Computed values

According to r2SCAN+rVV10, Zn3PBr2Cl in Pm has a volume of 25.1 Å³/atom. At the r2SCAN+rVV10 level, Cd<sub>3</sub>Bi<sub>2</sub>Br<sub>2</sub> in P-1, No. 2 shows a volume of 31.7 Å³/atom. According to DFT-r2SCAN, Y<sub>3</sub>Au<sub>4</sub>Si<sub>4</sub> in Immm, No. 71 has a volume of 19.0 Å³/atom. According to r2SCAN+rVV10, Ba<sub>4</sub>TiAs<sub>4</sub> in P-43n, No. 218 has a volume of 33.8 Å³/atom. As measured, it has a volume of 33.94 Å³/atom (diffraction). At the r2SCAN+rVV10 level, monoclinic Cr5Te8 in C2/m shows a volume of 25.3 Å³/atom. According to DFT-r2SCAN, HfPd8In2 in C2/m has a volume of 16.2 Å³/atom. According to DFT-r2SCAN, CaLa<sub>3</sub>Ag<sub>2</sub> in Pmc2<sub>1</sub>, No. 26 has a volume of 31.1 Å³/atom. According to DFT-r2SCAN, ScNiRu in Imma has a volume of 14.8 Å³/atom.